Computed values

Task: estimate the r2SCAN+rVV10 result for NiRbC₂N₂Br in I4/mmm.
Answer: largest atomic spin magnetic moment 1.605 Bohr magnetons

Q: What does GGA-PBEsol give for scandium on the tungsten site (Sc_{W}) in tetragonal strontium tungstate (1 of 10 replaced)?
A: The energy of substitution is 5.37 eV.

Task: estimate the r²SCAN result for Al₅W₂(100) in P4/mbm (t_film = 4.6 Å).
Answer: nearest-neighbor distance averaged over all atoms 2.582 Å, film thickness t from the outermost nuclear positions 4.016 Å and shortest interatomic distance 2.568 Å

Task: estimate the HSE result for a neutral zinc self-interstitial (Znᵢ) in Zn₅NiPd in P4/mmm (28-site supercell).
Answer: electronic density of states near the Fermi level (within about 0.4 eV) 0.265 states/eV per atom

Q: What does r2SCAN+rVV10 give for a neutral vacancy on the oxygen sublattice (V_{O}) (3-fold site) in Pt₃MnO₆ in Cmmm (30-site supercell) (remark: not the ground state; doubtful: the moment doesn't fit the electron count, so bands are partly filled on this k-mesh)?
A: The total spin moment m_s of the cell is 13.83 Bohr magnetons and the largest atomic spin magnetic moment is 4.364 Bohr magnetons.

Task: estimate the GGA-PBEsol result for Al₆Zn₂ScHf₃ in R3m.
Answer: electronic density of states near the Fermi level (within about 0.4 eV) 0.546 states/eV per atom and energy of mixing ΔE_mix (reference states: Sc₂ZnAl₃ and Hf₂ZnAl₃, both in space group R3̄m) 10.96 meV/atom

Measurements on In2Pt3 (P63/mmc) find a = 5.576, c = 13.692 Å (hexagonal Pt3Tl2 type, 300 K, x-ray powder diffraction).
Task: estimate the r²SCAN result for In₂Pt₃ in P6₃/mmc.
Answer: a-axis length 5.612 Å and unit-cell edge length c 13.83 Å

Q: What does MACE-MPA-0 (machine-learned potential) give for AuPd₆Fe₂(010) in Fmmm (t_film = 11.4 Å)?
A: The surface energy per unit area is 1.44 J/m^2.